{"compound": "Ga7Al24SbN32", "space_group": "#8", "method": "r2SCANh", "computed bandgap [eV]": 2.8}
{"compound": "LuBiO4", "space_group": "P4/nbm", "method": "DD-r2SCANH with spin-orbit coupling", "computed bandgap [eV]": 2.7}
{"compound": "In2SnTe", "space_group": "#122", "method": "HSE06+D3", "computed bandgap [eV]": 0.5}
{"compound": "Er3CuSiS7", "space_group": "#173", "method": "hybrid DFT (HSE06)", "remark": "4f levels left out", "computed bandgap [eV]": 2.8}
{"compound": "Rb3PSe4", "space_group": "I-43m", "method": "G0W0 with spin-orbit coupling", "computed bandgap [eV]": 3.7}
{"compound": "Nb5S4", "space_group": "#87", "method": "r2SCAN+D4", "computed bandgap [eV]": 0.0}
{"compound": "Sr2YTaO6", "space_group": "I4/m", "method": "hybrid DFT (HSE06)", "computed bandgap [eV]": 5.5, "measured": "Sr2YTaO6 (P21/c): optical gap 4.7 eV (at room temperature, from the onset of optical absorption)"}
{"compound": "KGaSb4", "space_group": "Pnma", "method": "hybrid DFT (HSE06)", "computed bandgap [eV]": 0.8}